First-principles data

Calculations on MnFeCo6 (P4/mmm) with GGA-PBE (remark: doubtful) yield a mass density of 8.672 g/cm^3 and a lattice parameter c of 7.089 Å.
With PET-OMat-S (machine-learned potential), we obtain for CuGaAl (R-3m) an enthalpy of formation of -0.14 eV per atom.
With GGA-PBEsol, we obtain for MnCo2NiAl4 (Cmmm) a lattice parameter along the a axis of 5.663 Å, a b-axis lattice constant of 11.44 Å, a lattice parameter c of 5.775 Å, a mass density of 6.029 g/cm^3 and an average nearest-neighbor distance of 2.467 Å.
With rigid-ion Morse (force field), we obtain for ZnSnO3 (C2/m) (+2.25% shear strain between [100] and [010]) a strain energy Es of 1.331 meV per atom and a shearing stress of 1.557 GPa.
With r2SCAN+rVV10, we obtain for CoNiSi4 (P4/mmm, tetragonal) (biaxial ε∥ = +2%, (001) plane) a calculated band gap of 0.00 eV.
With PET-MAD-S 1.6 (machine-learned potential), we obtain for TiW2NbSi4 (Pmm2, orthorhombic) (remark: doubtful: it relaxed to a cell whose proportions differ from the given one's by over 8%) an average volume per atom of 15.6 Å3/atom.
Calculations on BaPb2As2O8 (P1, triclinic) (biaxial ε∥ = -1%, (010) plane) with GLLB-SC yield a hole conductivity effective mass (directional harmonic mean) of 1.833 mₑ.
Calculations on WMoC2 (Pmm2, orthorhombic) (-0.8% uniaxial strain parallel to [010]) with r²SCAN yield an average volume per atom of 10.4 Å3/atom.
With HSE06@PBE, we obtain for MgZn3S4 (P3m1, trigonal) (uniaxial ε_[0001] = -3.6%, ε⊥ = 0) a calculated minimum direct band gap of 3.691 eV. In the lab, Zn0.75Mg0.25S (alloy, P63mc) shows a band gap of 3.95 eV (film, 300 K, optical transmission).
Calculations on SnSiS2Te2 (Pm) with PBE+D3(BJ) yield a mass density of 5.332 g/cm^3, an average nearest-neighbor distance of 2.516 Å, a lattice parameter along the a axis of 6.242 Å, a b-axis lattice constant of 3.549 Å, a lattice parameter c of 6.558 Å and a β (conventional cell) of 92.32 deg.
Calculations on Ge3Sn (P-4m2, tetragonal) with GGA-PBEsol yield an average volume per atom of 25.7 Å3/atom.
With PBE+D3(BJ), we obtain for GaSb (Pa-3, cubic) an average volume per atom of 26.5 Å3/atom.